Simulation summary

revTPSS gives Mo (molybdenum) (#229) (+1.6% equibiaxial strain in (111), other strain components zero) a density of states within about 0.2 eV of the Fermi level of 0.614 states/eV per atom, a mean Fermi velocity of 7.782 10⁵ m/s, a Drude plasma energy (mean over directions) of 8.311 eV, a Drude plasma energy (in the basal plane) of 8.315 eV, a Drude plasma energy (along c) of 8.302 eV and a resistivity times mean free path, ρλ (mean over directions) of 6.328 10⁻¹⁶ Ω m². In the lab, Mo (Im-3m) shows a product of resistivity and mean free path of 6.2 10⁻¹⁶ Ω m² (film, 295 K, by Fuchs' model, Fuchs-Sondheimer fit of resistivity against thickness). In the lab, unstrained Mo (Im-3m) shows a plasma energy of 7.5 eV, a plasma energy of 5.78 eV (from infrared Drude fit, optical) and a plasma energy of 7.46 eV (by Drude fit to optical constants).
HSE06 predicts that Ni3InSn2 intermetallic (#191) ((0001) in-plane biaxial strain of -1.5%) has a density of states within about 0.2 eV of the Fermi level of 0.218 states/eV per atom, an energy relative to the unstrained cell of 6.131 meV/atom and a mean in-plane stress, positive in tension of -3.806 GPa.